Simulation summary

Bi2VTe5 [Pm, No. 6] was studied in r2SCAN+rVV10, where its atomic volume equals 31.8 Å³/atom.

MnZr3N5 [C2/m] was studied in r2SCAN meta-GGA, where its atomic volume equals 12.9 Å³/atom.

Within HSE06 hybrid DFT, K3CoFe3O8 [P1, No. 1] is found to have an atomic volume of 16.8 Å³/atom.

Within r2SCAN+rVV10, InGaO2 [Amm2] is found to have an atomic volume of 14.5 Å³/atom.

Tl2Sn2TaO5 [P2/c, No. 13] was studied in r2SCAN meta-GGA, where its atomic volume equals 17.3 Å³/atom.

PtWCl6 [P-1] was studied in r2SCAN+rVV10, where its atomic volume equals 24.4 Å³/atom.

Within r2SCAN meta-GGA, Ca3SnO5 [Cmc21, No. 36] (spin-unpolarized) is found to have an atomic volume of 13.4 Å³/atom.

WMoN4 [P-6m2, No. 187] was studied in r2SCAN meta-GGA, where its atomic volume equals 9.5 Å³/atom.

YMnTe3 [Pnma, No. 62] was studied in r2SCAN+rVV10, where its atomic volume equals 28.0 Å³/atom.

Si2Bi2Se [P-3, No. 147] was studied in r2SCAN+rVV10, where its atomic volume equals 27.6 Å³/atom.

Y2MnCo8Cu [P-6m2, No. 187] was studied in r2SCAN meta-GGA, where its atomic volume equals 14.1 Å³/atom.

BP [P63mc, No. 186] was studied in r2SCAN meta-GGA, where its atomic volume equals 11.7 Å³/atom. As measured, BP (F-43m) has a volume of 11.77 Å³/atom (diffraction).